Calculated properties

formula, symmetry, system, theory, remark, result, experimental value
Co2CuO4, R3m, +3% uniaxial strain along [0001], revPBE, -, density of states within about 0.4 eV of the Fermi level 0.642 states/eV per atom; spin polarisation near the Fermi level -2.83 %; largest spin moment on one atom 2.392 μB, -
AsBrNi2, P-4m2, -, DFT (PBEsol), -, volume 17.8 Å³/atom, -
ordered ZnSe0.5Te0.5, P3m1, -, SevenNet-l3i5 (machine-learned potential), -, bulk modulus 50 GPa, -
ordered Ge0.5Si0.5O2, Cmmm, +2.4% uniaxial strain along [001], DFT-LDA, -, theoretical smallest direct gap 2.838 eV, -
rocksalt CZr, Fm-3m, -, DFT (PBEsol), without LO-TO splitting, highest zone-center phonon frequency 440 cm-1, "zone-centre TO phonon = 13 THz, or 434 cm⁻¹ (zone-centre optical mode, TO and LO not distinguished)"
ordered Zr0.25Hf0.75S2, -, two-dimensional crystal, HSE06@PBE, -, theoretical band gap 2.19 eV, -
PdNi3Ge4, Pm, "-3% uniaxial strain along [100], other dimensions held", DFT (PBEsol), -, mean distance to the nearest neighbour 2.343 Å; shortest distance from Ge to its first shell of neighbours 2.279 Å; longest distance from Ge to its first shell of neighbours 2.767 Å, -
Cu3FeNi2O6, C2/m, -, PBE+U, -, formation energy -1.11 eV/atom, -
Ga6Ir6Mg, P6/mmm, at 16 GPa, SCAN, -, density of states within about 0.4 eV of the Fermi level 0.575 states/eV per atom, -
antifluorite Na2O, -, -2.4% uniaxial strain along [111], DFT-LDA, without LO-TO splitting, highest zone-center phonon frequency 338 cm-1, -
ordered Mg0.5Zn0.5O, P3m1, +1.5% biaxial strain in the (0001) plane, DFT (PBEsol), -, volume 12.0 Å³/atom, -
AgAl, Pmmn, -1.2% biaxial strain in the (010) plane, r2SCAN meta-GGA, -, density of states at the Fermi level 0.224 states/eV per atom, -
BaHfMnO6W, F-43m, -, DFT (PBE), doubtful: it includes the strain energy of another functional's geometry, formation energy -1.95 eV/atom, -
Fe2O6PbSn, R3, -0.8% uniaxial strain along [0001], DFT (PBEsol), -, "largest spin moment on one atom 3.670 μB; energy relative to the unstrained cell 0.409 meV/atom; uniaxial stress, positive in tension -1.153 GPa", -
wurtzite SeZn, -, "+1.5% biaxial strain in the (0001) plane, other dimensions held", PET-OMat-S+D3(BJ) (machine-learned potential), -, "energy relative to the unstrained cell 4.500 meV/atom; mean in-plane stress, positive in tension 2.058 GPa", -
YScAl2O6, P-3m1, -, DFT-LDA, -, mean electron effective mass 0.42 m_e, -
CdZnSe2, P-3m1, -, optB88-vdW, -, hole mass (harmonic mean over directions) 0.980 m_e, -
MoS2Se6W3, -, "two-dimensional crystal, -3% biaxial strain in its plane", Stillinger-Weber (force field), -, "energy relative to the unstrained cell 26.91 meV/atom; mean in-plane stress, positive in tension -5.006 N/m", -
Mg2Se3Sn, Immm, -, DFT (PBEsol), without LO-TO splitting, highest zone-center phonon frequency 237 cm-1, -
NaO17V11, Cm, -, r2SCAN meta-GGA, -, largest spin moment on one atom 1.860 μB, -
macedonite (O3PbTi), -, +2% biaxial strain in the (001) plane, DFT (PBEsol), doubtful; without LO-TO splitting, highest zone-center phonon frequency 609 cm-1, "unstrained O3PbTi (tetragonal perovskite, P4mm): highest zone-centre phonon = 626.8 cm⁻¹ (ceramic, 300 K, unpolarised Raman)"
wurtzite MgO, P63mc, +3% biaxial strain in the (11-20) plane, DFT (PBEsol), -, theoretical band gap 3.29 eV, "unstrained MgO (phase not stated): band gap = 7.8 eV (bulk value, approximate)"
Mo4SSeTe6, Pm, -1.5% uniaxial strain along [010], r2SCAN meta-GGA, -, hole mass (harmonic mean over directions) 2.320 m_e, -
HfO6Ti2, C222, at 1 GPa, PBEsol0, -, theoretical band gap 6.10 eV, -